DFT results

When Ba$_{2}$Sc$_{4}$HfZrO$_{12}$ (Pm) (at p = 4 GPa) is calculated with HSE06, the theoretical E$_{gap}$ is 5.1 eV.
When Na2OsSe4 (P-62m) is calculated with HSE06, the theoretical E$_{gap}$ is 0.0 eV.
When Mg$_{3}$ZnTe$_{4}$ (P$\bar{4}$3m) (biaxial ε$_{∥}$ = -2%, (111) plane) is calculated with PBE0@PBE, the theoretical E$_{gap}$ is 3.3 eV.
We ran PBE on CuMnSe2 (R-3m) and found that its theoretical E$_{gap}$ is 0.0 eV.
When NbWTi2O8 (Cm, no. 8) ((001)-plane biaxial strain: +0.5%) is calculated with PBEsol, the theoretical E$_{gap}$ is 0.0 eV.
When cubic SrTiO3 (Pm-3m) (+1% biaxial strain in the (110) plane) is calculated with PBE0, the theoretical E$_{gap}$ is 3.9 eV. Experimentally, unstrained SrTiO3 (Pm-3m) has a band gap of 3.2 eV (powder, photoelectrochemical photocurrent spectrum).
When Ta$_{2}$Nb$_{2}$MoC$_{5}$ (R$\bar{3}$m) (biaxial ε$_{∥}$ = +1%, (0001) plane) is calculated with PBE, the theoretical E$_{gap}$ is 0.0 eV.
When AlB$_{3}$As$_{4}$ (P$\bar{4}$3m) (-4.5% (001) biaxial strain, out-of-plane dimension fixed) is calculated with HSE06, the theoretical E$_{gap}$ is 1.2 eV.
When Ga$_{2}$Al$_{2}$SnO$_{8}$ (C2/m) (biaxial ε$_{∥}$ = +2%, (001) plane) is calculated with PBEsol, the theoretical E$_{gap}$ is 2.5 eV.
When VWO$_{5}$ (Amm2) is calculated with PBE+rVV10L, the theoretical E$_{gap}$ is 0.0 eV.
We ran PBE on InAlAs$_{2}$ (P3m1) and found that its theoretical E$_{gap}$ is 0.5 eV.
We ran vdW-DF-C09 on LiMo$_{3}$S$_{6}$ (P$\bar{3}$m1) (using the LiMo$_{3}$Se$_{6}$ cell parameters) and found that its theoretical E$_{gap}$ is 0.0 eV.
When InGa$_{2}$PBi$_{2}$ (I$\bar{4}$m2) is calculated with LDA, the theoretical E$_{gap}$ is 0.0 eV.
We ran LDA on Ga$_{6}$AlAs$_{7}$ (R3m) and found that its theoretical E$_{gap}$ is 0.5 eV.
When LaAu$_{2}$Si$_{2}$ (I4/mmm) is calculated with MS2, the theoretical E$_{gap}$ is 0.0 eV.
We ran PBE+D4 on HgPCl (R3m) and found that its theoretical E$_{gap}$ is 0.0 eV.